## HfTi5N6 (C2/m), (100) surface, 4.5 Å film
GGA-PBEsol results
E$_{surf}$: 3.12 J/m^2

## ordered PbS$_{0.5}$Se$_{0.5}$ (10$\bar{1}$0) (R$\bar{3}$m), 3.7 Å thick
GGA-PBE results
electron affinity: 3.71 eV

## ordered Sn$_{0.125}$Ge$_{0.125}$Si$_{0.75}$ (P$\bar{4}$2m), bismuth-on-tin substitution, substituted fraction x = 1/4
SevenNet-0 (machine-learned potential) results
substitutional energy: 0.70 eV

## ordered InTe$_{0.5}$Se$_{0.5}$ (Cm)
HSE06@PBE results
theoretical electronic band gap: 0.86 eV

## chalcopyrite MgSnAs2 (I-42d), neutral As vacancy, 32-atom cell, from the pure elements
PET-OMat-S (machine-learned potential) results
formation energy E$_{f}$: 1.57 eV

## α-SnO (P4/nmm), sheet, 2 layers
rev-vdW-DF2 results
cleaving energy: 0.42 J/m^2

## GeSi2C2Sn (P3m1), (11-20) surface, 5.2 Å film
MACE-MPA-0 (machine-learned potential) results
E$_{surf}$: 0.93 J/m^2

## MnP-type nickel monosilicide (001), 13.7 Å thick
GGA-PBE results
remark: doubtful: it includes the strain energy of another functional's geometry
E$_{surf}$: 1.89 J/m^2

## Ca$_{2}$AuAgSb$_{4}$ (P$\bar{4}$m2), neutral gold monovacancy, 32-atom supercell, elemental reference states
r²SCAN results
formation energy E$_{f}$: 0.91 eV

## Rb2CaCdCl6 (P4/mmm)
DFT-LDA results
hole eff. mass (directional harmonic avg.): 1.614 m0
E$_{mix}$ (ref. RbCaCl$_{3}$ and RbCdCl$_{3}$, both Pm$\bar{3}$m): 0.899 meV atom⁻¹

## CaCl2 (Fm-3m), (111) surface, 7.6 Å film
r²SCAN results
mean NN distance: 2.898 Å
height difference between the highest and lowest nuclei in the film: 6.025 Å
minimum atomic pair distance r$_{min}$: 2.872 Å

## LaSi2TaO8 (I-4m2)
GGA-PBEsol results
theoretical electronic band gap: 3.06 eV

## antifluorite K2PtCl6 (Fm-3m), (111) surface, 11.5 Å film
MACE-MPA-0 (machine-learned potential) results
E$_{surf}$: 0.06 J/m^2

## Al$_{2}$Ga$_{2}$AsPSb$_{2}$ (Pm)
PET-OMat-S (machine-learned potential) results
formation energy from the elements: -0.24 eV per atom

## calcite-type gallium borate, neutral gallium monovacancy, 40-atom supercell, elemental reference states
PET-OMat-S (machine-learned potential) results
formation energy E$_{f}$: 9.27 eV

## AuIn2Sn2 (Fmm2), (010) surface, 9.7 Å film
r²SCAN results
electronic density of states near the Fermi level (within about 0.2 eV): 0.405 states/eV per atom

## In2GaAlO6 (P-6m2), Cd substituting for In, 1 in 6
r²SCAN results
net spin magnetisation per cell: 1 μB
largest on-site spin moment: 0.098 μB

## Au5CoSn6 (P-3m1), neutral Au vacancy (site 3 of 3), 36-atom cell
GGA-PBE results
electronic density of states near the Fermi level (within about 0.4 eV): 0.458 states/eV per atom

## tetragonal tungsten disilicide, aluminum-on-silicon substitution, substituted fraction x = 1/18
MACE-MPA-0 (machine-learned potential) results
substitutional energy: 0.27 eV

## TiPtSi (Pnma), (001) surface, 7.3 Å film
GGA-PBEsol results
electron work function: 4.32 eV

## bcc iron (001) (Im$\bar{3}$m), 7.0 Å thick
AM05 results
theoretical electronic band gap: 0.00 eV
experimental value: bulk Fe (Im-3m): band gap 0 eV (a metal, no gap)

## MnFePd$_{6}$ (Fm$\bar{3}$m), neutral palladium monovacancy, 32-atom supercell, elemental reference states
r²SCAN results
remark: doubtful: it includes the strain energy of another functional's geometry
formation energy E$_{f}$: 1.67 eV

## WTiC2 (R-3m), neutral Ti vacancy, 28-atom cell, from the pure elements
SevenNet-0 (machine-learned potential) results
formation energy E$_{f}$: 5.44 eV

## LiZn (001) (Fd$\bar{3}$m), 5.9 Å thick
DFT-LDA results
theoretical electronic band gap: 0.00 eV

## KO$_{3}$Br (11$\bar{2}$0) (R3m), 12.1 Å thick
GGA-PBEsol results
valence band maximum below the vacuum level: 6.51 eV

## Ta3Nb2C5 (R-3m), neutral Ta vacancy (site 1 of 2), 40-atom cell
r²SCAN results
electronic density of states near the Fermi level (within about 0.4 eV): 0.290 states/eV per atom

## Si$_{4}$GeC$_{3}$ (P$\bar{4}$3m), neutral germanium monovacancy, 32 atoms per supercell
GGA-PBEsol results
remark: doubtful
electronic density of states near the Fermi level (within about 0.4 eV): 0.164 states/eV per atom

## La$_{2}$Pt$_{2}$O$_{7}$ (Fd$\bar{3}$m)
HSE06@PBE results
theoretical max. energy gap near E$_{F}$: 2.474 eV
theoretical ε(lowest unoccupied) − ε(highest occupied): 2.474 eV

## CsO3Cl (Pmn21), (100) surface, 9.8 Å film
r²SCAN results
valence band maximum below the vacuum level: 6.54 eV

## InCsI2 (P-3m1), (10-10) slab, 13.4 Å thin film
HSE06@PBE results
theoretical minimum direct band gap: 3.247 eV

## epsilon-nickel nitride, neutral nickel monovacancy, 24-site supercell, μ_Ni at the Ni-rich limit
MACE-MPA-0 (machine-learned potential) results
formation energy E$_{f}$: 0.74 eV

## SnPbZrTiO$_{6}$ (R3m)
r²SCAN+rVV10 results
average electron effective mass: 1.84 m0